## Ti2AlC MAX phase (P63/mmc)
r²SCAN results
shear modulus: 123 GPa
Young's modulus: 289 GPa
Poisson ratio: 0.17
density: 4.04 g/cm³
hydrostatic bulk modulus: 147 GPa
universal anisotropy index: 0.01
experimental value: shear modulus = 118 GPa, Young's modulus = 277 GPa (MAX phase), Poisson's ratio = 0.19, density = 4.1 g/cm³ (211 MAX phase), bulk modulus = 139.6 GPa (300 K, resonant ultrasound spectroscopy)

## V2O5 (vanadium pentoxide) (Pbam, no. 55)
r²SCAN results
shear modulus: 27.0 GPa
Young's modulus: 64.9 GPa
Poisson ratio: 0.20
density: 3.16 g/cm³
hydrostatic bulk modulus: 26.8 GPa
universal anisotropy index: 6.0
experimental value: V2O5 (Pmmn): bulk modulus = 50 GPa; V2O5 (orthorhombic, Pmmn): density = 3.35 g/cm³ (theoretical density)